Q: What does DFT (r2SCAN) give for CaLaCu2Si4 (space group Amm2, no. 38)?
A: The formation energy from the elements is -0.53 eV per atom.

Task: estimate the rev-vdW-DF2 result for Fe3Mn (space group P2/m).
Answer: magnetic moment 1.79 μ_B/atom

Q: What does MGGAC give for Sr2FeIr4Ge3 (space group P-4m2) (+1.5% uniaxial strain along [110], other dimensions held)?
A: The DOS near E_F (about ±0.2 eV) is 0.482 states/eV per atom, the spin polarization ratio near the Fermi energy is -31.44 % and the largest atomic spin magnetic moment is 3.269 μ_B.

Q: What does GAM give for Hg4SnSe2Te3 (space group Imm2)?
A: The calculated energy gap is 0.00 eV.

Q: What does DFT (r2SCAN) give for LiNa2AgO2 (space group I4/mmm, no. 139) (remark: doubtful)?
A: The hole effective mass (harmonic mean over directions) is 2.115 m₀.

Task: estimate the r²SCAN+D4 result for C16H15 (space group P-1, no. 2) (remark: doubtful: the cell isn't fully relaxed).
Answer: formation energy from the elements -0.09 eV per atom

Q: What does DFT (r2SCAN) give for Rb2MgHgF6 (space group Fm-3m, no. 225)?
A: The electron effective mass is 0.62 m₀.

Task: estimate the HSE03 result for Cu4In3Sn3Sb2 (space group R3m, no. 160) (lattice fixed to that of Au4In3Sn3Sb2).
Answer: calculated energy gap 0.00 eV

Task: estimate the mBEEF result for K4Mg2SnSi (space group Amm2).
Answer: hole effective mass (harmonic mean over directions) 1.095 m₀

Task: estimate the DFT-PBEsol result for Fe2Co2Al3Si (space group P4/mmm, no. 123).
Answer: spin polarization ratio near the Fermi energy -30.93 % and largest atomic spin magnetic moment 0.431 μ_B

Experimentally, unstrained Li3SeH (cubic antiperovskite, Pm-3m) has a = 3.974 Å (300 K, powder XRD).
Task: estimate the hybrid DFT (HSE06) result for Li3SeH (space group Pm-3m) (+1% biaxial strain in the (111) plane).
Answer: unit-cell parameter a 3.940 Å, D_calc 2.737 g/cc, average distance from each atom to its closest neighbor 2.131 Å, smallest first-neighbour distance of hydrogen 1.970 Å, distance from H to its farthest first-shell neighbor 1.970 Å and strain perpendicular to the (111) plane -0.354 %

Task: estimate the WC result for Mg8TiSi3O16 (space group Pm, no. 6).
Answer: calculated energy gap 4.63 eV

Task: estimate the DFT-PBEsol result for TiB12 (space group Fm-3m, no. 225).
Answer: Voigt-Reuss-Hill Poisson ratio ν_VRH 0.189, longitudinal sound velocity v_l (polycrystalline) 12.54 km s⁻¹, aggregate shear-wave velocity V_S 7.763 km s⁻¹ and Debye temperature from elastic wave velocities 1300 K

Q: What does DFT-PBEsol give for Hf3Pt2FeAl3 (space group P-62m, no. 189)?
A: The magnetic moment is 0.10 μ_B/atom.

Task: estimate the DFT (r2SCAN) result for Ag6Pd2Sn3Sb (space group Pmm2, no. 25).
Answer: DOS near E_F (about ±0.4 eV) 0.426 states/eV per atom

Q: What does PBEsol+DMFT give for HfNb2AlC2 (space group P63/mmc, no. 194)?
A: The largest screened d-shell local moment in the paramagnetic phase is 0.024 μ_B, the largest unscreened (instantaneous) d-shell local moment is 1.687 μ_B and the quasiparticle mass renormalization is 1.064.

Task: estimate the rVV10 result for ReW3S7Te (space group P3m1, no. 156).
Answer: magnetic moment 0.04 μ_B/atom

Q: What does HISS give for Cu3IrIn8 (space group Pm-3m, no. 221) (external pressure of 4.5 GPa)?
A: The calculated energy gap is 0.00 eV.

Task: estimate the DFT (r2SCAN) result for RhNiCu5 (space group Cm, no. 8).
Answer: magnetic moment 0.07 μ_B/atom

Task: estimate the Stillinger-Weber (force field) result for zinc-blende gallium nitride (space group F-43m, no. 216) (-1.6% uniaxial strain parallel to [110]).
Answer: total energy per atom referenced to zero strain 2.593 meV/atom and uniaxial tensile stress (negative in compression) -4.576 GPa

Task: estimate the PET-OMat-S (machine-learned potential) result for ordered Hf0.8Zr0.2Ir (space group P4/mmm, no. 123).
Answer: B_0 195 GPa

Q: What does DFT-PBEsol give for CaMgGe (space group P-62m) (+1.6% uniaxial strain along [0001])?
A: The total energy per atom referenced to zero strain is 1.566 meV/atom and the uniaxial tensile stress (negative in compression) is 1.451 GPa.

Task: estimate the DFT-PBEsol result for CaY3Al8 (space group R3m, no. 160) ((0001) in-plane biaxial strain of -3%).
Answer: DOS near E_F (about ±0.4 eV) 0.535 states/eV per atom, total energy per atom referenced to zero strain 19.79 meV/atom and ⟨σ_∥⟩ (tension positive) -5.574 GPa

Q: What does DFT (LDA) give for H4PbNCl3 (space group R3, no. 146) (remark: doubtful: it includes the strain energy of another functional's geometry)?
A: The formation energy from the elements is -0.96 eV per atom.

Q: What does WC give for zinc-blende BeSe (space group F-43m) (-3% biaxial strain in the (111) plane, other dimensions held)?
A: The hole effective mass (harmonic mean over directions) is 0.344 m₀, the total energy per atom referenced to zero strain is 20.87 meV/atom and the ⟨σ_∥⟩ (tension positive) is -6.999 GPa.

In the lab, TlBr (Pm-3m) shows an electron mass of 0.52 m_e (polaron mass, cyclotron resonance).
Task: estimate the WC result for CsCl-type thallium(I) bromide.
Answer: electron effective mass 0.20 m₀

Q: What does r²SCAN+D3(BJ) give for WV2MoSe8 (space group Cm, no. 8) ((100) in-plane biaxial strain of -0.8%)?
A: The DOS near E_F (about ±0.4 eV) is 0.370 states/eV per atom, the total energy per atom referenced to zero strain is 1.743 meV/atom and the ⟨σ_∥⟩ (tension positive) is -1.760 GPa.

Task: estimate the SevenNet-0 (machine-learned potential) result for In4BPAs4 (space group Imm2, no. 44).
Answer: cell volume per atom 24.8 Å³ per atom

Q: What does MS0 give for InBi (indium bismuthide) (space group Fm-3m, no. 225)?
A: The DOS near E_F (about ±0.2 eV) is 0.607 states/eV per atom and the mean carrier speed at the Fermi energy is 11.46 10⁵ m/s.

Task: estimate the rVV10 result for C9H11NS3 (space group P1, no. 1).
Answer: hole effective mass (harmonic mean over directions) 3.105 m₀, VRH shear modulus G 3.53 GPa, Young's modulus E in the Hill approximation 9.69 GPa and Voigt-Reuss-Hill Poisson ratio ν_VRH 0.370

Task: estimate the DFT (r2SCAN) result for BaScCuSe3 (space group Cmcm) (+3% uniaxial strain along [100], other dimensions held).
Answer: hole effective mass (harmonic mean over directions) 0.495 m₀, total energy per atom referenced to zero strain 7.223 meV/atom and uniaxial tensile stress (negative in compression) 3.213 GPa

As measured, AgF2 (alpha-AgF2, Pbca) has a band gap of 2.2 eV (ceramic, spectroscopic ellipsometry).
Task: estimate the r²SCAN+D3(BJ) result for AgF2 (silver(II) fluoride) (space group Cmce, no. 64) (remark: doubtful: a missing or small moment may come from starting with too little spin, or none).
Answer: calculated energy gap 0.00 eV